Calculated properties

Q: What does DFT (LDA) give for W3Mo2 [#12]?
A: The average volume per atom is 15.4 Å3/atom.

Q: What does PET-OMat-S+D3(BJ) (machine-learned potential) give for a 2D sheet of bismuth telluride [#166] (2-layer-thick film)?
A: The energy of cleavage is 0.41 J/m^2.

Q: What does WC give for the PbGe (110) surface [#216] (9.1-Å-thick slab)?
A: The E_vac − EF is 4.35 eV.

Task: estimate the DFT-PBE result for Cu replacing Fe in BaFeF4 [#36] (sublattice concentration 1/4).
Answer: cell parameter a 4.269 angstrom, length of lattice vector c 6.038 angstrom, average distance from the dopant site to its 6 nearest neighbors 2.263 angstrom and change in average atomic volume 1.252 %

Task: estimate the DFT-HSE06 result for the lithium gallate (001) surface [#141] (6.4-Å-thick slab).
Answer: calculated bandgap 2.99 eV
Experimentally, LiGaO2 (Pna21) has an optical gap of 5.6 eV (at an unstated temperature, on a sample made by ion exchange).

Task: estimate the r²SCAN+rVV10 result for a 2D sheet of CdI2-type hafnium disulfide (1-layer-thick film) (remark: doubtful: it includes the strain energy of another functional's geometry).
Answer: enthalpy of formation -1.82 eV atom⁻¹

Q: What does LAK give for Hf5ZrC6 [#12]?
A: The D(E) averaged from about 0.4 eV below to about 0.4 eV above EF is 0.115 states/eV per atom.

Q: What does PW91 give for TaNbCo6 [#123]?
A: The D(E) averaged from about 0.4 eV below to about 0.4 eV above EF is 1.013 states/eV per atom.

Q: What does CHGNet 0.3.0 (machine-learned potential) give for the chromium(II) fluoride (001) surface [#14] (9.4-Å-thick slab)?
A: The surface energy is 0.53 J/m^2.

Task: estimate the DFT-PBE result for N replacing C (site 1 of 6) in HfTaC2 [#8] (8.33% N-doped).
Answer: D(E) averaged from about 0.4 eV below to about 0.4 eV above EF 0.268 states/eV per atom

Q: What does vdW-DF2 give for MgYAg [#157]?
A: The D(E) averaged from about 0.4 eV below to about 0.4 eV above EF is 0.883 states/eV per atom.

Task: estimate the mBJ result for a neutral Zn monovacancy in zinc silicon arsenide [#24] (32-atom supercell, -1% in-plane biaxial strain, (100)-oriented in the ordered crystal's frame).
Answer: calculated largest energy gap near the Fermi level 1.567 eV and calculated energy gap between occupied and unoccupied states 0.000 eV
In experiments on undoped ZnSiAs2 (chalcopyrite, I-42d), the band gap is 1.74 eV (298 K, pseudodirect).